Relaxed structures from a DFT study of Gd on Si's site in SiC (F-43m)

They can include metastable forms and reference structures, such as a clean host or a free molecule. Learned potentials proposed many of the starting structures, and made any amorphous part.

A periodic cell (C36GdSi35, charge +1), relaxed in HSE06 with forces of up to 0.11 eV/Å left:
72
Lattice="0 -4.3567 8.7134 8.7134 0 4.3567 -4.3567 8.7134 0" pbc="T T T"
C -1.077 3.262 1.078
C 1.22 1.203 1.208
Si 2.213 0.012 2.188
Si 0.039 2.209 2.196
Si -2.167 4.351 2.178
Si 0.002 6.523 2.167
C -1.077 1.095 3.242
C 1.102 -1.094 3.262
C 3.3 1.085 3.29
C 1.103 3.292 3.288
C -1.079 5.439 3.262
C 3.266 5.448 3.267
C 1.105 7.625 3.273
Si 0.015 0.019 4.325
Si -2.169 2.176 4.347
Si 2.109 6.444 4.345
Si 4.365 -0.001 4.364
Gd 8.476 0.006 4.355
Si 2.191 2.178 4.356
Si 6.468 2.269 4.36
Si -0.004 4.337 4.35
Si 4.338 4.373 4.365
Si -2.161 6.529 4.351
C 3.276 -1.095 5.44
C 1.099 1.083 5.432
C 5.472 1.081 5.44
C -1.073 3.251 5.417
C 3.274 3.264 5.45
C -3.261 5.435 5.437
C 5.453 5.439 5.446
C 1.054 5.405 5.469
C 3.02 7.332 5.729
Si 0.034 -2.102 6.442
Si 2.187 -0.001 6.523
Si 0.002 2.161 6.521
Si 4.361 2.18 6.537
Si -2.161 4.324 6.513
Si 2.173 4.328 6.545
Si -0.024 6.517 6.537
Si 6.474 0.008 6.617
Si 4.392 6.449 6.617
C -3.151 3.138 7.507
C 1.103 -1.102 7.612
C 5.399 -1.116 7.642
C -1.063 1.057 7.616
C 3.27 1.087 7.613
C 1.081 3.248 7.621
C 5.453 3.261 7.62
C -1.105 5.43 7.614
C 3.255 5.392 7.666
Si 2.203 -2.171 8.721
Si 6.524 -2.185 8.706
Si 0.016 -0.012 8.697
Si 4.345 0.002 8.711
Si -2.152 2.154 8.692
Si 2.174 2.162 8.704
Si -0.028 4.337 8.686
Si 4.365 4.326 8.731
C 7.613 -1.051 9.743
C 5.394 -3.26 9.761
C 3.278 -1.064 9.792
C 1.092 1.079 9.797
C 5.451 1.071 9.759
C 3.267 3.247 9.809
C -1.085 3.254 9.8
Si 2.105 4.337 10.799
Si 4.335 -2.167 10.884
Si 2.181 -0.002 10.886
Si 6.538 0.017 10.871
Si 4.386 2.142 10.865
C 7.366 -2.983 11.681
C 5.406 -1.044 11.957

A periodic cell (C36GdSi35, charge +1), relaxed in DD-RSH-CAM with forces of up to 0.11 eV/Å left:
72
Lattice="0 -4.3567 8.7134 8.7134 0 4.3567 -4.3567 8.7134 0" pbc="T T T"
C -1.077 3.261 1.079
C 1.225 1.207 1.213
Si 2.215 0.012 2.19
Si 0.039 2.21 2.198
Si -2.167 4.351 2.179
Si 0.002 6.523 2.166
C -1.076 1.095 3.241
C 1.102 -1.093 3.261
C 3.301 1.085 3.291
C 1.103 3.293 3.289
C -1.079 5.44 3.262
C 3.266 5.449 3.267
C 1.105 7.625 3.273
Si 0.014 0.019 4.326
Si -2.169 2.177 4.347
Si 2.108 6.444 4.345
Si 4.364 -0.002 4.364
Gd 8.484 0.007 4.354
Si 2.191 2.178 4.356
Si 6.466 2.27 4.361
Si -0.004 4.338 4.35
Si 4.338 4.374 4.364
Si -2.162 6.529 4.351
C 3.276 -1.096 5.441
C 1.099 1.083 5.433
C 5.471 1.08 5.439
C -1.071 3.251 5.416
C 3.274 3.264 5.449
C -3.262 5.435 5.438
C 5.453 5.439 5.445
C 1.054 5.405 5.469
C 3.017 7.332 5.729
Si 0.032 -2.102 6.442
Si 2.187 -0.002 6.523
Si 0.002 2.161 6.522
Si 4.36 2.181 6.537
Si -2.159 4.323 6.512
Si 2.173 4.328 6.545
Si -0.024 6.517 6.537
Si 6.472 0.008 6.617
Si 4.391 6.449 6.616
C -3.147 3.136 7.504
C 1.102 -1.103 7.613
C 5.398 -1.115 7.643
C -1.063 1.056 7.616
C 3.269 1.086 7.612
C 1.081 3.248 7.621
C 5.453 3.261 7.62
C -1.106 5.43 7.614
C 3.255 5.392 7.666
Si 2.204 -2.171 8.721
Si 6.523 -2.185 8.705
Si 0.016 -0.013 8.698
Si 4.344 0.001 8.712
Si -2.151 2.153 8.692
Si 2.174 2.162 8.704
Si -0.028 4.337 8.685
Si 4.365 4.326 8.73
C 7.612 -1.051 9.743
C 5.393 -3.26 9.76
C 3.278 -1.064 9.793
C 1.092 1.078 9.797
C 5.451 1.071 9.758
C 3.268 3.247 9.809
C -1.085 3.255 9.8
Si 2.104 4.337 10.798
Si 4.335 -2.168 10.884
Si 2.181 -0.002 10.887
Si 6.537 0.017 10.871
Si 4.386 2.141 10.864
C 7.362 -2.982 11.68
C 5.405 -1.043 11.956
